Relaxed structures from a DFT study of interstitial Pt in As2Se3 (C2/m)

They can include metastable forms and reference structures, such as a clean host or a free molecule. Learned potentials proposed many of the starting structures, and made any amorphous part.

A periodic cell (As40PtSe60, charge +3, net moment 1 μB), relaxed in r2SCAN+rVV10:
101
Lattice="-13.6814 0 -0.0324 -6.0329 9.333 -9.487 -6.0329 -9.333 -9.487" pbc="T T T"
Se -13.875 -0.118 -18.59
As -16.263 -0.127 -17.651
Se -18.675 -0.032 -16.255
Se -11.757 1.843 -16.213
Se -11.786 -1.859 -16.107
Se -15.426 -1.876 -15.834
Se -15.5 1.861 -15.808
Se -22.203 0.049 -15.72
As -17.643 -1.896 -14.867
As -17.744 1.84 -14.856
As -10.843 3.75 -14.893
As -10.787 -3.729 -14.849
As -10.742 -0.07 -14.668
As -21.149 -1.607 -14.007
As -20.96 1.993 -13.653
As -13.996 -3.769 -13.6
As -14.086 0.003 -13.571
As -14.091 3.729 -13.578
Se -16.259 -3.771 -12.782
Se -9.527 -1.831 -12.812
Se -16.355 0.021 -12.77
Se -16.339 3.756 -12.684
Se -9.505 5.642 -12.69
Se -19.525 -3.825 -12.641
Se -9.5 1.905 -12.63
Se -9.169 -5.488 -12.527
Se -19.981 0.082 -12.464
Se -13.076 -5.617 -12.165
Se -13.123 1.852 -12.187
Se -19.96 3.796 -12.222
Se -13.116 5.592 -12.206
Se -13.198 -1.869 -12.1
As -15.618 -1.944 -10.949
As -15.499 -5.649 -10.814
As -8.678 0.091 -10.798
As -15.598 1.876 -10.828
As -8.707 3.764 -10.783
As -15.535 5.603 -10.846
As -8.713 7.382 -10.769
As -8.683 -7.695 -10.692
Pt -20.343 -2.893 -10.585
As -8.583 -4.205 -10.546
Se -18.117 -1.928 -9.951
Se -10.802 -3.687 -9.899
Se -17.953 1.905 -9.893
Se -11.024 -7.531 -9.826
Se -17.924 -5.658 -9.847
Se -11.003 0.011 -9.815
Se -11.077 3.73 -9.796
Se -17.905 5.67 -9.831
Se -11.071 7.414 -9.805
Se -7.819 1.931 -9.258
Se -14.664 -7.436 -9.209
Se -14.759 -3.692 -9.235
Se -14.77 -0.018 -9.224
Se -14.71 3.711 -9.23
Se -7.818 5.591 -9.173
Se -14.673 7.458 -9.188
Se -7.824 -5.808 -8.919
Se -7.626 -1.464 -8.841
As -17.107 -7.409 -8.266
As -17.145 -3.722 -8.263
As -17.076 3.765 -8.282
As -17.061 0.111 -8.192
As -10.208 1.884 -8.225
As -10.191 5.563 -8.153
As -16.996 7.423 -8.209
As -10.228 -5.76 -8.058
As -10.062 -1.838 -8.133
Se -12.593 1.85 -6.85
Se -12.658 -5.607 -6.776
Se -12.609 -1.87 -6.833
Se -5.81 3.762 -6.776
Se -12.586 5.56 -6.788
Se -5.841 -3.683 -6.739
Se -5.847 0.126 -6.659
Se -16.269 1.811 -6.492
Se -16.283 -5.511 -6.408
Se -16.31 -1.844 -6.425
Se -16.218 5.532 -6.373
Se -9.415 -3.759 -6.308
Se -9.395 -0.009 -6.303
Se -9.344 3.719 -6.349
As -11.657 -3.715 -5.407
As -4.811 -1.841 -5.381
As -11.654 -0.02 -5.442
As -4.798 1.951 -5.404
As -11.575 3.688 -5.439
As -14.907 -3.704 -4.13
As -8.074 -1.871 -4.119
As -14.812 -0.039 -4.062
As -8.024 1.835 -4.081
As -14.636 3.577 -4.056
Se -10.298 -1.856 -3.187
Se -10.26 1.848 -3.195
Se -3.393 0.062 -3.138
Se -13.887 -1.898 -2.71
Se -7.051 -0.031 -2.72
Se -13.761 1.724 -2.658
As -9.508 0.007 -1.312
Se -11.855 -0.014 -0.326

A periodic cell (As20PtSe30, charge -2), relaxed in r2SCAN+rVV10 with forces of up to 0.21 eV/Å left:
51
Lattice="-0.8078 0 9.4708 6.8407 -9.333 0.0162 6.8407 9.333 0.0162" pbc="T T T"
Se 4.899 -5.6 0.379
Se 4.934 -1.945 0.426
Se 11.879 0.064 0.367
Se 5.121 1.813 0.392
Se 5.11 5.639 0.415
As 2.776 1.841 1.231
As 9.654 -3.831 1.326
As 2.674 -1.741 1.343
As 9.557 -0.088 1.338
As 9.391 3.87 1.44
Se 7.014 -0.54 2.417
Se 7.051 -7.413 2.704
Se 7.06 -3.933 2.729
Se 6.937 4.209 2.755
Se 6.97 7.721 2.825
Se 3.331 -3.638 3.226
Se 3.442 0.034 3.192
Se 3.497 3.754 3.167
Se 10.255 -1.964 3.292
Se 10.099 1.828 3.317
As 7.67 1.689 3.485
As 7.938 -2.025 4.018
As 8.088 -5.675 4.065
As 1.187 0.148 4.071
As 7.9 5.843 4.138
As 11.444 0.148 5.258
As 5.241 2.404 5.266
As 4.696 -5.588 5.374
As 5.023 5.783 5.503
As 5.002 -1.871 5.608
Pt 7.056 0.956 5.695
Se 2.699 -1.826 6.314
Se 3.097 1.835 6.297
Se 9.326 3.749 6.335
Se 9.595 -3.748 6.378
Se 9.266 -0.059 6.4
Se 5.688 -7.45 6.632
Se 5.849 7.723 6.68
Se 5.795 -3.881 6.794
Se 6.043 4.016 6.913
Se 5.954 -0.478 7.347
As 3.505 3.729 8.105
As 3.25 -3.778 8.178
As 3.494 0.012 8.178
As 10.287 -1.865 8.27
As 10.069 1.91 8.275
Se 8.013 -5.643 9.05
Se 8.01 -1.947 9.183
Se 1.033 0.07 9.153
Se 7.822 5.626 9.193
Se 7.8 1.822 9.266

A periodic cell (As20PtSe30, charge -1, net moment 1 μB), relaxed in r2SCAN+rVV10 with forces of up to 0.17 eV/Å left:
51
Lattice="-0.8078 0 9.4708 6.8407 -9.333 0.0162 6.8407 9.333 0.0162" pbc="T T T"
Se 5.095 -1.841 0.202
Se 5.07 -5.554 0.303
Se 11.923 0.115 0.292
Se 5.034 1.851 0.32
Se 5.04 5.493 0.295
As 9.599 -3.69 1.335
As 9.613 0.018 1.288
As 2.677 1.885 1.258
As 9.556 3.717 1.256
As 2.746 -1.878 1.438
Se 7.004 -3.744 2.591
Se 10.807 -1.847 2.596
Se 7.072 -0.004 2.561
Se 7.151 -7.462 2.785
Se 7.158 3.734 2.771
Se 7.291 7.452 2.781
Se 3.582 -3.758 3.21
Se 3.575 0.031 3.192
Se 10.307 1.789 3.221
Se 3.451 3.848 3.222
As 8.062 1.821 4.046
As 8.045 -5.54 4.064
As 7.363 -1.871 4.096
As 1.4 0.059 4.179
As 8.234 5.558 4.185
Pt 9.737 -1.822 4.704
As 4.803 -1.828 5.34
As 4.964 -5.616 5.441
As 11.636 -0.243 5.444
As 4.891 1.928 5.396
As 4.769 5.742 5.45
Se 2.595 1.906 6.14
Se 9.497 3.729 6.198
Se 9.387 -3.737 6.45
Se 2.501 -1.86 6.369
Se 9.462 0.04 6.461
Se 5.79 -3.622 6.741
Se 5.772 -0.003 6.736
Se 5.87 3.641 6.79
Se 5.925 -7.27 6.871
Se 5.876 7.414 6.889
As 3.338 -3.658 8.118
As 3.332 -0.041 8.149
As 10.206 -1.867 8.244
As 10.357 1.978 8.208
As 3.403 3.646 8.221
Se 7.894 -5.708 9.126
Se 7.891 -1.843 9.116
Se 7.936 1.983 9.118
Se 7.881 5.629 9.241
Se 1.024 -0.032 9.26

A periodic cell (As20PtSe30, charge -1, net moment 1 μB), relaxed in r2SCAN+rVV10 with forces of up to 0.18 eV/Å left:
51
Lattice="-0.8078 0 9.4708 6.8407 -9.333 0.0162 6.8407 9.333 0.0162" pbc="T T T"
Se 5.096 1.803 0.261
Se 4.916 -5.693 0.422
Se 5.025 -1.98 0.428
Se 11.773 -0.007 0.423
Se 5.029 5.589 0.447
As 2.754 1.811 1.159
As 2.718 -1.792 1.289
As 9.402 3.738 1.318
As 9.545 -3.82 1.368
As 9.198 -0.076 1.436
Se 6.884 -0.208 2.5
Se 6.964 -3.948 2.61
Se 6.869 3.855 2.619
Se 6.966 7.609 2.649
Se 7.082 -7.509 2.663
Se 3.454 -0.052 3.143
Se 3.28 -3.768 3.18
Se 10.19 1.813 3.192
Se 3.427 3.729 3.162
Se 10.008 -1.923 3.263
As 7.679 -1.932 3.941
As 8.002 -5.658 4.016
As 1.209 0.004 4.02
As 7.846 5.706 3.957
As 8.282 2.575 4.353
As 5.183 2.284 5.166
As 4.818 -5.698 5.407
As 4.857 -2.035 5.435
As 11.56 0.045 5.388
As 4.847 5.762 5.428
Pt 7.073 0.936 5.598
Se 3.017 1.792 6.229
Se 9.46 -3.764 6.331
Se 2.608 -1.94 6.267
Se 9.296 -0.11 6.404
Se 9.436 3.753 6.382
Se 5.78 -7.539 6.727
Se 5.83 -3.924 6.717
Se 5.96 4.011 6.735
Se 5.803 7.622 6.725
Se 5.907 -0.58 7.077
As 3.461 0.015 8.033
As 3.419 3.743 8.078
As 3.367 -3.774 8.313
As 10.073 1.742 8.303
As 10.185 -1.882 8.378
Se 7.952 -5.68 9.038
Se 1.048 0.002 9.107
Se 7.864 5.572 9.129
Se 7.865 -1.978 9.205
Se 7.736 1.8 9.183

A periodic cell (As20PtSe30, charge +2), relaxed in r2SCAN+rVV10:
51
Lattice="-0.8078 0 9.4708 6.8407 -9.333 0.0162 6.8407 9.333 0.0162" pbc="T T T"
Se 5.005 5.699 0.181
Se 11.719 0.037 0.256
Se 4.84 -5.749 0.393
Se 4.984 -2.123 0.588
Se 5.186 2.306 0.691
As 9.322 -3.651 1.287
As 9.332 -0.005 1.317
As 2.521 -1.984 1.426
As 2.777 1.876 1.404
As 9.339 3.73 1.444
Se 7.144 -3.768 2.702
Se 7.019 7.484 2.718
Se 7.02 0.01 2.754
Se 7.098 -7.475 2.905
Se 6.927 3.834 2.859
Se 3.295 -3.755 3.106
Se 10.259 -1.788 3.139
Se 3.461 -0.081 3.205
Se 10.159 1.944 3.165
Se 3.488 3.806 3.334
As 8.049 -1.888 4.055
As 7.888 5.674 4.142
As 1.269 0.072 4.215
As 7.989 1.846 4.161
As 8.104 -5.707 4.348
As 4.556 2.124 5.006
As 11.711 0.014 5.409
As 4.736 5.69 5.394
As 4.91 -5.564 5.524
As 5.082 -2.017 5.545
Se 9.428 0.027 6.133
Se 2.427 1.879 6.072
Se 9.344 -3.715 6.328
Se 9.457 3.863 6.254
Se 6.166 -0.054 6.391
Se 2.863 -1.726 6.474
Se 5.683 3.782 6.582
Se 5.686 -7.481 6.921
Se 5.702 7.53 6.85
Se 5.9 -3.845 6.991
As 10.055 1.752 8.066
As 10.137 -1.849 8.18
As 3.334 3.865 8.242
As 3.263 -3.955 8.31
As 3.474 -0.492 8.462
Pt 5.359 0.863 8.467
Se 1.277 0.128 9.104
Se 7.593 1.827 9.084
Se 7.764 5.585 9.137
Se 7.708 -1.883 9.225
Se 7.836 -5.598 9.256

A periodic cell (As20PtSe30, charge +4), relaxed in HSE06:
51
Lattice="-0.8078 0 9.4708 6.8407 -9.333 0.0162 6.8407 9.333 0.0162" pbc="T T T"
Se 5.042 -5.461 0.182
Se 5.04 -2.01 0.184
Se 11.864 0.078 0.294
Se 5.026 1.79 0.28
Se 5.115 5.599 0.279
As 9.733 -3.735 1.431
As 2.614 -1.948 1.397
As 9.572 0.156 1.404
As 2.728 1.714 1.388
As 9.463 3.823 1.419
Se 7.075 -3.732 2.564
Se 7.119 -7.509 2.69
Se 7.121 0.041 2.688
Se 7.225 3.738 2.71
Se 7.225 7.463 2.707
Se 3.477 -3.73 3.147
Se 3.467 0.041 3.169
Se 10.31 1.827 3.187
Se 3.45 3.724 3.331
Se 10.289 -1.861 3.352
As 8.038 -5.646 3.983
As 8.036 -1.82 3.987
As 1.238 0.01 4.079
As 8.078 1.855 4.094
As 8.185 5.597 4.219
As 4.751 5.602 5.381
As 4.824 -5.655 5.532
As 4.823 -1.811 5.531
As 11.638 -0.004 5.475
As 4.797 1.87 5.459
Se 2.571 -1.851 6.17
Se 9.411 3.719 6.181
Se 9.419 -3.737 6.395
Se 9.402 0.022 6.374
Se 2.563 1.843 6.358
Se 5.73 -7.511 6.852
Se 5.787 -3.731 6.938
Se 5.73 0.043 6.852
Se 5.666 3.739 6.857
Se 5.667 7.46 6.854
As 3.129 -3.733 8.149
As 3.387 3.825 8.15
As 10.22 -1.966 8.161
As 3.283 0.158 8.151
As 10.12 1.705 8.166
Se 7.836 -5.471 9.341
Se 7.834 -1.993 9.344
Se 0.985 0.068 9.257
Se 7.829 1.796 9.274
Se 7.737 5.6 9.292
Pt 6.04 -3.734 9.479

A periodic cell (As20PtSe30, charge +3, net moment 1 μB), relaxed in HSE06 with forces of up to 0.20 eV/Å left:
51
Lattice="-0.8078 0 9.4708 6.8407 -9.333 0.0162 6.8407 9.333 0.0162" pbc="T T T"
Se 5.063 -5.61 0.277
Se 5.057 -1.854 0.28
Se 11.815 0.027 0.302
Se 4.973 1.838 0.281
Se 4.96 5.604 0.618
As 9.403 -3.726 1.122
As 2.787 -1.92 1.253
As 9.49 0.106 1.301
As 2.643 1.759 1.279
As 9.63 3.782 1.272
Se 7.06 -7.422 2.769
Se 6.992 -3.734 2.817
Se 7.047 -0.031 2.753
Se 7.124 3.873 2.773
Se 7.11 7.304 2.781
Se 10.255 -1.809 3.149
Se 3.445 3.679 3.134
Pt 5.1 5.605 3.146
Se 3.609 -3.735 3.216
Se 3.343 0.064 3.278
Se 10.194 1.798 3.296
As 8.051 -5.502 4.135
As 8.021 -1.943 4.123
As 1.103 0.052 4.082
As 7.946 1.817 4.088
As 8.281 5.592 4.184
As 4.833 -5.603 5.358
As 4.832 -1.867 5.363
As 11.666 0.014 5.382
As 4.829 1.851 5.371
As 4.848 5.6 5.561
Se 9.403 -3.73 6.15
Se 2.624 -1.868 6.285
Se 9.469 3.731 6.304
Se 9.456 -0.065 6.392
Se 2.615 1.934 6.372
Se 5.765 -7.492 6.746
Se 5.786 -3.734 6.709
Se 5.878 3.716 6.679
Se 5.879 7.482 6.682
Se 5.76 0.021 6.758
As 3.388 -3.737 8.055
As 10.136 -1.692 8.172
As 3.4 -0.051 8.18
As 10.243 1.917 8.198
As 3.29 3.561 8.16
Se 7.865 -5.635 9.088
Se 7.868 -1.832 9.088
Se 1.033 -0.087 9.191
Se 7.881 1.956 9.204
Se 7.934 5.594 9.215

A periodic cell (As20PtSe30, charge +1, net moment 1 μB), relaxed in HSE06:
51
Lattice="-0.8078 0 9.4708 6.8407 -9.333 0.0162 6.8407 9.333 0.0162" pbc="T T T"
Se 5.103 1.758 0.24
Se 4.822 -5.637 0.351
Se 4.996 -1.98 0.353
Se 5.008 5.575 0.397
Se 11.605 0.028 0.473
As 2.778 1.813 1.127
As 9.555 -3.847 1.328
As 2.714 -1.721 1.318
As 9.381 3.821 1.277
As 9.273 -0.108 1.487
Se 7.105 -7.488 2.633
Se 7.032 -3.957 2.639
Se 7.046 7.603 2.721
Se 7 3.898 2.929
Se 6.834 -0.288 2.999
Se 3.395 -3.7 3.112
Se 3.459 -0.041 3.117
Se 3.469 3.744 3.149
Se 10.123 -1.944 3.167
Se 10.286 1.827 3.161
As 8.056 -5.705 3.992
As 1.223 0.061 4.008
As 7.87 -2.148 4.061
As 8.08 5.859 4.127
As 8.356 2.455 4.3
As 5.142 2.332 5.125
As 4.8 -5.727 5.277
As 4.773 -2.094 5.408
As 11.516 0.007 5.417
Pt 7.024 0.831 5.411
As 4.893 5.784 5.467
Se 9.323 3.781 6.096
Se 3.015 1.811 6.209
Se 2.543 -1.889 6.255
Se 9.509 -3.773 6.39
Se 9.269 -0.142 6.397
Se 5.66 -7.512 6.683
Se 5.692 -3.978 6.683
Se 5.976 3.993 6.705
Se 5.759 7.63 6.796
Se 5.885 -0.621 6.977
As 3.482 0.066 7.996
As 3.454 3.734 8.105
As 3.264 -3.685 8.314
As 10.092 -1.941 8.32
As 9.947 1.74 8.351
Se 8.001 -5.676 9.025
Se 1.095 0.047 9.083
Se 7.825 -1.99 9.238
Se 7.697 1.831 9.235
Se 7.796 5.604 9.169

A periodic cell (As20PtSe30), relaxed in HSE06 with forces of up to 0.10 eV/Å left:
51
Lattice="-0.8078 0 9.4708 6.8407 -9.333 0.0162 6.8407 9.333 0.0162" pbc="T T T"
Se 5.084 1.745 0.236
Se 11.801 0.061 0.316
Se 4.822 -5.69 0.391
Se 4.946 -2.022 0.382
Se 5.036 5.592 0.466
As 2.746 1.819 1.077
As 2.673 -1.697 1.312
As 9.597 -3.851 1.411
As 9.126 -0.134 1.383
As 9.4 3.808 1.405
Se 6.931 -0.252 2.469
Se 6.992 -3.972 2.604
Se 7.081 -7.5 2.657
Se 7.037 7.615 2.82
Se 7.017 3.869 2.973
Se 3.397 -3.699 3.128
Se 3.464 -0.037 3.061
Se 3.451 3.698 3.132
Se 10.228 1.798 3.235
Se 10.017 -2.013 3.295
As 7.713 -2.008 3.919
As 8.033 -5.685 3.987
As 1.259 0.076 4.041
As 8.112 5.863 4.211
As 8.333 2.435 4.398
As 4.782 -5.692 5.203
As 5.229 2.318 5.183
As 11.467 0.024 5.331
As 4.832 -2.033 5.443
As 4.862 5.772 5.396
Pt 7.067 0.914 5.707
Se 9.34 3.839 6.088
Se 2.569 -1.899 6.194
Se 3.071 1.809 6.229
Se 9.499 -3.801 6.354
Se 9.271 -0.188 6.428
Se 5.627 -7.502 6.602
Se 5.713 -3.969 6.648
Se 5.994 4.054 6.71
Se 5.773 7.635 6.673
Se 5.864 -0.608 7.125
As 3.494 0.087 8.018
As 3.422 3.8 8.028
As 9.961 1.685 8.322
As 3.244 -3.761 8.392
As 10.22 -1.881 8.415
Se 8.007 -5.663 8.989
Se 1.038 0.027 9.101
Se 7.9 -1.99 9.213
Se 7.79 5.509 9.207
Se 7.673 1.739 9.292

A periodic cell (As20PtSe30, charge -1, net moment 1 μB), relaxed in HSE06 with forces of up to 0.12 eV/Å left:
51
Lattice="-0.8078 0 9.4708 6.8407 -9.333 0.0162 6.8407 9.333 0.0162" pbc="T T T"
Se 5.006 -5.592 0.326
Se 4.972 -1.822 0.308
Se 11.893 -0.01 0.273
Se 4.891 5.548 0.279
Se 4.858 1.822 0.446
As 9.462 -3.76 1.203
As 2.526 -1.855 1.322
As 9.632 0.014 1.27
As 9.597 3.697 1.344
As 2.573 1.861 1.405
Se 6.939 6.958 2.238
Se 6.88 -7.129 2.694
Se 7.077 -3.504 2.839
Se 7.079 3.578 2.763
Se 7.179 -0.012 2.86
Se 10.428 -1.942 3.086
Se 3.356 3.726 3.119
Se 3.358 -3.735 3.175
Se 2.964 -0.026 3.2
Se 10.352 1.885 3.171
Pt 12.641 -0.878 3.789
As 7.929 5.548 3.945
As 7.973 -5.413 4.045
As 8.161 1.845 4.131
As 8.25 -1.764 4.194
As 0.824 0.516 4.23
As 4.898 -5.446 5.396
As 4.817 -1.768 5.418
As 4.807 1.828 5.468
As 4.994 5.52 5.571
As 11.884 -0.097 5.914
Se 9.548 -0.014 6.226
Se 9.54 -3.8 6.265
Se 2.597 -1.853 6.325
Se 2.567 1.906 6.321
Se 9.502 3.797 6.286
Se 5.85 -3.564 6.677
Se 5.916 -7.145 6.772
Se 5.785 0.02 6.787
Se 5.825 3.571 6.823
Se 5.867 7.158 7.106
As 3.306 -3.618 8.153
As 10.172 -1.943 8.213
As 10.244 1.983 8.165
As 3.227 3.618 8.152
As 3.262 -0.043 8.288
Se 7.802 -5.58 9.082
Se 7.905 5.539 9.093
Se 7.862 -1.824 9.163
Se 0.937 -0.046 9.162
Se 7.956 1.845 9.159

A periodic cell (As20PtSe30, charge -2), relaxed in HSE06:
51
Lattice="-0.8078 0 9.4708 6.8407 -9.333 0.0162 6.8407 9.333 0.0162" pbc="T T T"
Se 5.171 -1.862 0.046
Se 5 -5.45 0.198
Se 11.901 0.153 0.282
Se 4.959 5.46 0.281
Se 5.01 1.754 0.367
As 9.539 3.78 1.23
As 2.74 1.922 1.305
As 9.627 -3.7 1.371
As 2.644 -1.921 1.439
As 9.668 -0.085 1.442
Se 6.921 -3.767 2.744
Se 10.843 -1.89 2.733
Se 7.279 -0.167 2.824
Se 7.419 7.521 2.803
Se 7.142 -7.438 2.873
Se 7.21 3.612 2.877
Se 3.474 3.799 3.067
Se 3.593 -3.775 3.273
Se 3.61 0.067 3.329
Se 10.418 1.78 3.386
As 8.065 -5.548 4.056
As 8.181 1.789 4.212
As 8.223 5.496 4.248
As 1.449 0.096 4.308
As 7.559 -2.065 4.351
Pt 9.873 -2.784 4.765
As 4.607 -5.681 5.188
As 5.347 5.825 5.158
As 4.677 -1.737 5.268
As 4.716 1.969 5.305
As 11.668 -0.025 5.472
Se 2.481 1.985 6.128
Se 2.461 -1.794 6.214
Se 9.286 3.702 6.179
Se 9.418 -0.039 6.445
Se 5.755 -7.463 6.635
Se 5.688 0.144 6.638
Se 5.475 -3.752 6.711
Se 5.616 3.931 6.69
Se 8.9 -3.681 6.795
Se 5.979 7.529 6.763
As 3.414 -3.655 8.067
As 3.234 3.837 8.07
As 10.106 -1.884 8.158
As 10.146 1.833 8.203
As 3.349 -0.017 8.282
Se 7.882 2.007 9.142
Se 7.832 -5.715 9.248
Se 7.937 -1.699 9.23
Se 1.051 -0.117 9.297
Se 7.718 5.627 9.473

A periodic cell (As20PtSe30, charge +2, net moment 2 μB), relaxed in HSE06:
51
Lattice="-0.8078 0 9.4708 6.8407 -9.333 0.0162 6.8407 9.333 0.0162" pbc="T T T"
Se 5.035 -5.611 0.295
Se 5.034 -1.851 0.292
Se 11.806 0.024 0.33
Se 4.966 1.844 0.308
Se 4.95 5.6 0.49
As 9.41 -3.727 1.155
As 2.77 -1.891 1.275
As 9.499 0.077 1.303
As 2.653 1.8 1.283
As 9.612 3.76 1.292
Se 7.047 -7.42 2.787
Se 7.015 -3.733 2.783
Se 7.036 -0.045 2.782
Se 7.108 3.863 2.786
Se 7.11 7.339 2.799
Se 3.594 -3.737 3.229
Se 10.258 -1.818 3.18
Se 3.42 3.679 3.169
Pt 5.109 5.598 3.156
Se 3.362 0.045 3.271
Se 10.191 1.817 3.281
As 8.023 -5.535 4.125
As 8.017 -1.929 4.119
As 1.135 0.046 4.103
As 7.959 1.825 4.109
As 8.258 5.599 4.18
As 4.818 -5.597 5.39
As 4.812 -1.87 5.386
As 4.818 1.855 5.434
As 11.668 0.009 5.457
As 4.916 5.6 5.598
Se 9.478 -3.73 6.252
Se 2.599 -1.872 6.303
Se 9.444 3.733 6.321
Se 9.449 -0.046 6.381
Se 2.602 1.913 6.362
Se 5.785 -3.734 6.721
Se 5.761 -7.466 6.791
Se 5.753 -0.003 6.788
Se 5.851 3.677 6.819
Se 5.856 7.522 6.821
As 3.364 -3.734 8.096
As 10.159 -1.772 8.186
As 3.377 -0.024 8.172
As 10.22 1.891 8.189
As 3.322 3.64 8.174
Se 7.859 -5.627 9.119
Se 7.858 -1.848 9.112
Se 1.036 -0.059 9.199
Se 7.88 1.926 9.21
Se 7.927 5.599 9.21

A periodic cell (As20PtSe30, charge +4), relaxed in DD-RSH-CAM:
51
Lattice="-0.8078 0 9.4708 6.8407 -9.333 0.0162 6.8407 9.333 0.0162" pbc="T T T"
Se 5.035 -5.467 0.184
Se 5.032 -2.004 0.186
Se 11.877 0.08 0.292
Se 5.039 1.788 0.277
Se 5.131 5.6 0.276
As 9.737 -3.735 1.428
As 2.602 -1.939 1.395
As 9.563 0.145 1.401
As 2.719 1.724 1.384
As 9.451 3.813 1.417
Se 7.102 -3.734 2.57
Se 7.133 -7.499 2.693
Se 7.134 0.031 2.691
Se 7.22 3.732 2.713
Se 7.219 7.469 2.711
Se 3.48 -3.73 3.147
Se 3.478 0.041 3.173
Se 10.32 1.827 3.19
Se 3.461 3.728 3.332
Se 10.3 -1.865 3.354
As 8.047 -5.644 4.011
As 8.045 -1.823 4.013
As 1.246 0.009 4.093
As 8.086 1.856 4.107
As 8.186 5.597 4.229
As 4.788 1.868 5.447
As 4.744 5.602 5.37
As 4.813 -5.652 5.511
As 4.811 -1.814 5.511
As 11.628 -0.002 5.464
Se 2.554 -1.854 6.171
Se 9.395 3.723 6.181
Se 9.412 -3.737 6.396
Se 9.39 0.023 6.371
Se 2.551 1.843 6.354
Se 5.721 -7.5 6.85
Se 5.721 0.033 6.85
Se 5.766 -3.731 6.934
Se 5.671 3.733 6.853
Se 5.672 7.466 6.85
As 3.126 -3.733 8.143
As 3.403 3.815 8.148
As 10.237 -1.956 8.159
As 3.294 0.147 8.152
As 10.131 1.716 8.168
Se 7.843 -5.475 9.34
Se 7.841 -1.988 9.342
Se 0.974 0.07 9.258
Se 7.818 1.793 9.275
Se 7.724 5.6 9.292
Pt 6.039 -3.733 9.482

A periodic cell (As20PtSe30, charge +3, net moment 1 μB), relaxed in DD-RSH-CAM:
51
Lattice="-0.8078 0 9.4708 6.8407 -9.333 0.0162 6.8407 9.333 0.0162" pbc="T T T"
Se 5.07 -5.615 0.278
Se 5.065 -1.849 0.282
Se 11.814 0.014 0.291
Se 4.971 1.852 0.273
Se 4.959 5.603 0.61
As 9.387 -3.727 1.143
As 2.789 -1.907 1.267
As 9.486 0.089 1.296
As 2.639 1.777 1.277
As 9.632 3.771 1.284
Se 7.043 -0.025 2.74
Se 7.054 -7.431 2.753
Se 6.994 -3.734 2.783
Se 7.154 3.871 2.777
Se 7.143 7.314 2.786
Se 10.245 -1.82 3.138
Se 3.428 3.688 3.122
Pt 5.112 5.603 3.134
Se 3.631 -3.734 3.226
Se 3.37 0.066 3.288
Se 10.216 1.796 3.31
As 8.028 -5.514 4.125
As 8.004 -1.937 4.116
As 1.117 0.057 4.105
As 7.956 1.813 4.113
As 8.3 5.594 4.208
As 4.822 -5.601 5.353
As 4.822 -1.867 5.358
As 11.652 0.015 5.38
As 4.817 1.853 5.371
As 4.858 5.599 5.538
Se 9.407 -3.731 6.14
Se 2.609 -1.87 6.286
Se 9.453 3.734 6.305
Se 9.442 -0.076 6.386
Se 2.602 1.944 6.367
Se 5.764 -7.494 6.745
Se 5.783 -3.734 6.716
Se 5.872 3.729 6.698
Se 5.869 7.468 6.698
Se 5.761 0.024 6.757
As 3.401 -3.736 8.067
As 10.142 -1.726 8.171
As 3.401 -0.039 8.163
As 10.244 1.906 8.179
As 3.296 3.593 8.159
Se 7.853 -5.645 9.099
Se 7.855 -1.822 9.098
Se 1.035 -0.084 9.184
Se 7.881 1.952 9.197
Se 7.941 5.595 9.227

A periodic cell (As20PtSe30, charge +2), relaxed in DD-RSH-CAM:
51
Lattice="-0.8078 0 9.4708 6.8407 -9.333 0.0162 6.8407 9.333 0.0162" pbc="T T T"
Se 5.016 5.634 0.211
Se 12.013 -0.021 0.253
Se 5.272 -5.658 0.406
Se 5.114 -1.858 0.374
Se 4.702 2.052 0.408
Pt 7.501 -6.615 1.029
As 2.533 1.355 1.024
As 9.552 -3.566 1.244
As 2.797 -2.091 1.182
As 9.571 0.01 1.346
As 9.718 3.586 1.5
Se 7.003 7.297 2.475
Se 7.216 3.72 2.627
Se 7.223 0.091 2.677
Se 7.205 -3.639 2.949
Se 3.113 0.152 3.021
Se 6.636 -7.591 3.053
Se 10.409 -1.852 3.186
Se 3.44 -3.582 3.269
Se 10.308 1.907 3.421
Se 3.58 3.735 3.456
As 0.88 -0.181 3.897
As 7.989 5.634 3.991
As 8.193 -1.747 4.12
As 8.031 1.901 4.151
As 8.278 -5.262 4.527
As 4.733 5.409 5.063
As 4.906 -5.601 5.335
As 4.708 1.895 5.285
As 5.022 -1.801 5.355
As 11.654 -0.008 5.464
Se 9.371 -3.659 6.103
Se 9.441 0.11 6.344
Se 2.536 1.771 6.321
Se 2.784 -1.878 6.399
Se 9.576 3.85 6.355
Se 5.742 3.694 6.543
Se 5.978 -3.64 6.624
Se 5.835 -7.442 6.742
Se 5.846 0.013 6.783
Se 5.676 7.446 6.802
As 3.525 -3.741 8.062
As 3.522 -0.141 8.076
As 3.215 3.695 8.091
As 10.431 -1.77 8.203
As 10.393 1.861 8.2
Se 7.692 -5.165 8.826
Se 1.07 -0.289 8.911
Se 8.094 5.447 9.113
Se 8.03 1.91 9.305
Se 7.838 -1.751 9.364
